| Compound | Space group | Case | Method | Remark | Result | observed |
|---|---|---|---|---|---|---|
| Bi2Ge2S5 | #8 | - | HSE12 | - | calculated direct gap Eg,dir 1.211 eV | - |
| AgFLaSb | #129 | ε_[001] = -3%, uniaxial | HSEsol | doubtful: the gap is so narrow that the bands may be crossed or inverted | calculated direct gap Eg,dir 0.211 eV | - |
| AgIn2PSe2 | #119 | - | HSE06 | - | calculated direct gap Eg,dir 0.852 eV | - |
| chalcopyrite CdGeP2 | I-42d | +1.6% biaxial strain in the (110) plane | HSE06 | - | calculated direct gap Eg,dir 1.580 eV; median optical excitation energy 4.740 eV; E_strained − E_unstrained 5.026 meV atom⁻¹; average of the two in-plane principal stresses (tension taken as positive) 2.280 GPa | unstrained CdGeP2 (I-42d): band gap 1.72 eV |
| CdGa4P4S | #160 | (10-10) biaxial strain, ε = +1.5% | PBEsol | - | calculated direct gap Eg,dir 1.187 eV | - |
| Al5B2P7 | #160 | at 4 gigapascals | PBEsol | - | calculated direct gap Eg,dir 1.199 eV | - |
| LaO4Sb | #88 | - | HSE06 | - | calculated direct gap Eg,dir 4.594 eV | - |
| cubic LaAlO3 | Pm-3m | +1% biaxial strain in the (001) plane | GW (G₀W₀@PBE) | - | calculated direct gap Eg,dir 4.801 eV | unstrained LaAlO3 (R-3c): band gap 5.6 eV (single crystal, optical measurement) |
| S6SeSn4Te | #160 | +3.6% shear, axes [11-20] and [0001] | WC | - | calculated direct gap Eg,dir 0.249 eV | - |
| GeS4Se6Sn4 | #156 | ε_[0001] = +2.4%, uniaxial | OFR2 | doubtful: the gap is so narrow that the bands may be crossed or inverted | calculated direct gap Eg,dir 0.527 eV | - |
| CaGa2AsPO7 | R3 | - | HSE06 | - | calculated direct gap Eg,dir 4.949 eV | - |
| HfO6SrTe | #149 | same cell size and shape as SrPtTeO6 | HSE06 | - | calculated direct gap Eg,dir 5.243 eV | - |
| Br4I2K2Ti | #12 | at 6 gigapascals | DD-r2SCANH | - | calculated direct gap Eg,dir 2.218 eV; median optical excitation energy 5.556 eV | - |
| C22H18O2 | #2 | - | HSE06+D3(BJ) | - | calculated direct gap Eg,dir 3.091 eV | - |
| BaYO6I | P312 | - | HSE06 | - | calculated direct gap Eg,dir 4.022 eV | - |
| Al3InP4 | #38 | (100) biaxial strain, ε = -1% | GLLB-SC | - | calculated direct gap Eg,dir 2.637 eV | - |